First-principles data

Al3Co2Fe2Si in P4mm, tetragonal (superlattice period 2 + 2) was studied in MACE-MPA-0 (machine-learned potential), where its ΔHf equals -0.50 eV atom⁻¹.
Within r2SCAN+D4, Cu2SrBaSi4 in C2/m, monoclinic (superlattice period 2 + 2) is found to have an atomic volume of 20.0 Å³ per atom.
Within HSE06+D3(BJ), an atomically thin sheet of Co2AsTe2 (remark: doubtful) is found to have a work function Φ of 5.02 eV.
Hg4SrBi2 in R-3m was studied in LAK (remark: doubtful: it includes the strain energy of another functional's geometry), where its ΔHf equals -0.01 eV atom⁻¹.
Within MACE-MPA-0 (machine-learned potential), Y2Si3Ge3 in Amm2 (1 + 1 superlattice) is found to have an atomic volume of 20.1 Å³ per atom.
Within MACE-MPA-0 (machine-learned potential), RuWHf4 in P4/mmm, tetragonal is found to have a VRH shear modulus G of 41.87 GPa, a Young's modulus E in the Hill approximation of 114.0 GPa, an elastic stiffness constant C11 of 206.6 GPa, an elastic stiffness constant C12 of 113.9 GPa, an elastic stiffness constant C13 of 104.4 GPa and an elastic stiffness constant C33 of 178.1 GPa.
BiBaN3 in Pm-3m, cubic was studied in r2SCAN+SOC, where its atomic volume equals 16.8 Å³ per atom.
Bi2InAu3 in I4/mmm, tetragonal was studied in SevenNet-0 (machine-learned potential), where its atomic volume equals 26.1 Å³ per atom.
Co2PdMoGe2 in P4mm, tetragonal was studied in r2SCAN (remark: doubtful: the average over energy may be far from the value at the Fermi level itself, and can even change the other way), where its near-Fermi-level density of states (DOS, window half-width ≈ 0.4 eV) equals 0.893 states/eV per atom.
MoCrCN in P-3m1, trigonal was studied in HSE06, where its calculated VBM–CBM gap equals 0.00 eV.
Pt4Ta2Zr2SiGe3 in P1, triclinic (superlattice period 2 + 2) was studied in PBEsol, where its atomic volume equals 16.0 Å³ per atom.
Within HSE06, AgInSeS in P3m1 (3 + 3 superlattice) is found to have a ΔHf of -0.45 eV atom⁻¹.
Within B3LYP, SnInSrH in P3m1, trigonal is found to have a calculated VBM–CBM gap of 1.30 eV.
Within BLYP, BiYO3 in P3m1, trigonal (superlattice period 1 + 1) is found to have a calculated VBM–CBM gap of 2.05 eV. Experimentally, BiYO3 (defective fluorite-type cubic, Fm-3m) has a smallest direct gap of 3.6 eV (film, spectroscopic ellipsometry and optical transmission).
Within MACE-MPA-0 (machine-learned potential), Ni3RuTaTi in R3m, rhombohedral is found to have an elastic stiffness constant C44 of 77.86 GPa, a Γ-point frequency of the computational cell's topmost phonon branch of 363.5 cm-1, a Voigt-Reuss-Hill Poisson ratio ν_VRH of 0.328, a vL (polycrystal) of 5.583 km/s, a shear sound speed (polycrystalline) of 2.825 km/s and an elastic-constant Debye temperature TD of 396.6 K.
ScCsO2 in R-3m, rhombohedral was studied in r2SCAN, where its calculated VBM–CBM gap equals 2.72 eV.
Within PBEsol, AlSb in P42/mnm, tetragonal is found to have a calculated VBM–CBM gap of 0.74 eV. In the lab, AlSb (zincblende, F-43m) shows a band gap of 1.58 eV (300 K).
Within PET-OMat-S (machine-learned potential), IrGe in Pnma, orthorhombic is found to have an atomic volume of 16.0 Å³ per atom. As measured, it has a volume of 15.37 Å³/atom (diffraction).
Al2CuRuCo in Pmn21, orthorhombic (superlattice period 2 + 2) was studied in r2SCAN, where its mean interatomic distance between cobalt and its 8 nearest neighbouring atoms equals 2.493 angstrom.
MoCoRhGa in P4/mmm (2 + 2 superlattice) was studied in PBEsol, where its near-Fermi-level density of states (DOS, window half-width ≈ 0.4 eV) equals 0.857 states/eV per atom, its DOS spin polarization near EF equals 10.39 % and its highest spin magnetic moment among all atomic sites equals 0.690 Bohr magnetons.
TiZrGe2O8 in I-4m2, tetragonal (superlattice period 1 + 1) was studied in rigid-ion Morse (force field), where its atomic volume equals 11.5 Å³ per atom.
Within GAM, InScN2 in Cmmm, orthorhombic (superlattice period 1 + 1) (remark: doubtful) is found to have a direction-averaged hole mass mh (harmonic mean) of 2.060 m₀.
PtCeSi in I41md, tetragonal was studied in HSE06, where its near-Fermi-level density of states (DOS, window half-width ≈ 0.4 eV) equals 0.913 states/eV per atom.
SnTiS4 in P-4m2, tetragonal (superlattice period 2 + 2) was studied in r2SCAN, where its atomic volume equals 21.8 Å³ per atom.